Calculated properties

xenotime O4PY (I41/amd, tetragonal) by HSEsol => computed lowest direct bandgap 8.10 eV [observed: band gap = 8.1 eV]
AuCdCsS2 (Cmme, orthorhombic), geometry from r2SCAN plus rVV10 nonlocal correlation by G₀W₀@r2SCAN => computed lowest direct bandgap 3.76 eV
tetragonal F2HK by rev-vdW-DF2 => computed lowest direct bandgap 7.08 eV
B3Cd4O10Y (Cm, monoclinic), r²SCAN-relaxed geometry by B3LYP => computed lowest direct bandgap 4.24 eV
wolframite-type InO4Ta, r²SCAN-relaxed geometry by r2SCAN0 => computed lowest direct bandgap 6.65 eV
wolframite-type MgMoO4 by r²SCAN => computed lowest direct bandgap 2.96 eV [observed: MgMoO4 (C2/m): band gap = 4.97 eV (single crystal, optical absorption edge)]
B3Cd4LuO10 (Cm, monoclinic), r²SCAN-relaxed geometry by LAK => computed lowest direct bandgap 2.97 eV
Ba2HgS5 (Pnma, orthorhombic), geometry from r2SCAN plus rVV10 nonlocal correlation by G₀W₀@r2SCAN => computed lowest direct bandgap 3.27 eV
Zn2PN3 (Cmc21) by vdW-DF-cx => computed lowest direct bandgap 3.35 eV
AgRb2S4V (Fddd, orthorhombic), geometry from r2SCAN plus rVV10 nonlocal correlation by an optimally tuned hybrid with spin-orbit coupling => computed lowest direct bandgap 3.30 eV
Cs4GeP4Se12 (Pca21, orthorhombic) by r2SCAN0 => computed lowest direct bandgap 3.33 eV
orthorhombic Cd2O4Sn by GGA-PBE => computed lowest direct bandgap 0.44 eV
Al2W3O12 (Pbcn) by HSE => computed lowest direct bandgap 6.25 eV
I2Mn (P-3m1, trigonal) by r2SCANh => computed lowest direct bandgap 3.64 eV [observed: I2Mn (P-3m1): band gap = 4.4 eV (film, 1 layer, scanning tunnelling microscopy and spectroscopy)]
CsO12Se2Ta3 (P-3m1, trigonal), r²SCAN-relaxed geometry by PBEsol-1/2 => computed lowest direct bandgap 4.29 eV
EuK2Se5Si (P21/c, monoclinic) by HSEsol => computed lowest direct bandgap 2.13 eV [observed: band gap = 2.0 eV (monoclinic)]
Na3Li(SO4)2·6H2O (R3c, rhombohedral) by LDA => computed lowest direct bandgap 5.54 eV
I4STl6 (P4/mnc, tetragonal) by revPBE (remark: it relaxed far from the starting structure) => computed lowest direct bandgap 2.17 eV [observed: band gap = 2.04 eV]
galena (PbS) by HSEsol => computed lowest direct bandgap 0.60 eV [observed: smallest direct gap = 0.41 eV (rocksalt, 300 K, direct)]
Br6TeTl2 (P4/mnc, tetragonal), geometry from r2SCAN plus rVV10 nonlocal correlation by HSE06 with spin-orbit coupling => computed lowest direct bandgap 2.60 eV [observed: optical gap = 2.06 eV (optical)]
rock-salt BaTe, geometry from r2SCAN plus rVV10 nonlocal correlation by r2SCANh => computed lowest direct bandgap 2.83 eV
LiMnO4P (Pnma, orthorhombic) by GGA-PBE => computed lowest direct bandgap 2.57 eV
Cs2Hg6S7 (P42nm, tetragonal) by r²SCAN => computed lowest direct bandgap 0.91 eV [observed: band gap = 1.64 eV (direct)]
defect chalcopyrite CdGa2S4 (I-4) by vdW-DF-cx => computed lowest direct bandgap 2.17 eV [observed: smallest direct gap = 3.25 eV (thiogallate, 300 K, forbidden transition, optical)]
chalcopyrite AgAlS2, r²SCAN-relaxed geometry by G₀W₀@r2SCAN, plus r2SCAN's shift by spin-orbit coupling => computed lowest direct bandgap 3.43 eV [observed: band gap = 3.19 eV (the energy of the direct band-edge exciton, at 300 K, by thermoreflectance spectroscopy, on a single crystal)]
α-O6SrTa2 by r2SCAN+rVV10 => computed lowest direct bandgap 3.87 eV [observed: band gap = 4.4 eV (orthorhombic)]
Al3O12Sc2Y3 (Ia-3d, cubic) by r2SCAN0 => computed lowest direct bandgap 7.27 eV [observed: band gap = 6.0 eV (garnet, 298 K)]
Cs2Ge3S8Zn (P21/c, monoclinic), geometry from r2SCAN plus rVV10 nonlocal correlation by HISS (remark: it relaxed far from the starting structure) => computed lowest direct bandgap 3.74 eV
rock-salt BaSe (Fm-3m, cubic), geometry from r2SCAN plus rVV10 nonlocal correlation by QSGW => computed lowest direct bandgap 4.46 eV [observed: smallest direct gap = 3.66 eV (NaCl structure, 2 K, at X)]
Ag2KS3Sb (P-1, triclinic), r²SCAN-relaxed geometry by G₀W₀@r2SCAN, plus r2SCAN's shift by spin-orbit coupling => computed lowest direct bandgap 2.80 eV
CdGe2Na2Se6 (Cc, monoclinic) by GGA-PBEsol => computed lowest direct bandgap 1.39 eV
bixbyite-type O3Tl2 by HSE => computed lowest direct bandgap 0.29 eV [observed: band gap = 1.4 eV]